Formula, Space group, Case, Theory, Remark, Result, lab value
BeZn₅S₃Se₃, Cm, "neutral vacancy on the S sublattice (V_{S}) (site 2 of 3), 36-atom cell, μi = μi(pure element)", PET-OMat-S (machine-learned potential), -, formation energy 3.45 eV, -
erbium tin germanide (ErSnGe), Cmcm, "(0 0 1) face, d_slab = 4.0 Å", r2SCAN meta-GGA, -, net magnetic moment 0.91 μB/atom, -
lithium ruthenium oxide (LiRuO₃), C2/m, -, RPA@r2SCAN, -, formation energy -1.25 eV/atom, -
hafnium zirconium vanadium sulfide (HfZrVS₆), R3, -, HSE06+D3(BJ), -, largest spin moment on one atom 1.069 μB, -
intermetallic ScAg₈, I4/mmm, "(1 1 0) face, d_slab = 6.1 Å", HISS, -, work function 4.21 eV, -
SrTaNO₂, I4cm, "neutral vacancy on the N sublattice (V_{N}), 40-atom cell, μi = μi(pure element)", GGA-PBEsol, -, formation energy 2.97 eV, -
zirconium titanium oxide (Zr₃TiO₈), Pm, -, r2SCAN meta-GGA, -, density 4.552 g/cm³; mean distance to the nearest neighbour 2.036 Å; lattice constant a 5.076 Å; lattice constant b 3.216 Å; lattice constant c 10.05 Å; β of the conventional cell 90.90 °, -
Nb4Co3Ni3Al2, Pm, -, r2SCAN+rVV10, -, formation energy -0.28 eV/atom, -
calcium thiosilicate, Fddd, "Ag substituting for Ca (Ag_{Ca}), 1-in-8 replacement", r2SCAN meta-GGA, -, calculated widest gap near the Fermi level 2.449 eV; calculated gap between filled and empty levels 0.350 eV, -
Hf₃Zr₂C₂N₃, I4mm, "(1 1 0) face, d_slab = 6.8 Å", r2SCAN+SOC, -, work function 2.59 eV, -
In₂AlAs₂Sb, I4̄m2, "(1 0 0) face, d_slab = 4.3 Å", HISS+SOC, -, calculated band gap 1.92 eV, -
Ca5In2, C2/c, "neutral In interstitial, 28-atom cell", HSE06 hybrid DFT, -, density of states within about 0.4 eV of the Fermi level 0.334 states/eV per atom, -
Ru3Pt2Ni, P3m1, -, SevenNet-l3i5 (machine-learned potential), without LO-TO splitting, highest zone-center phonon frequency 255 cm-1, -
2H-barium nickelate, -, "Cr substituting for Ni (Cr_{Ni}), 1-in-6 replacement", RS-DDH, -, calculated widest gap near the Fermi level 2.823 eV; calculated gap between filled and empty levels 2.823 eV; net spin moment of the cell 2 μB; largest spin moment on one atom 1.893 μB, -
barium copper tin antimonide (BaCuSnSb), Cmcm, -, GGA-PBEsol, -, volume 26.4 Å³/atom, -
strontium silver phosphide (SrAgP), P6₃/mmc, -, r2SCAN meta-GGA, -, lattice constant a 4.407 Å; lattice constant c 8.316 Å, a = 4.409 Å (X-ray diffraction)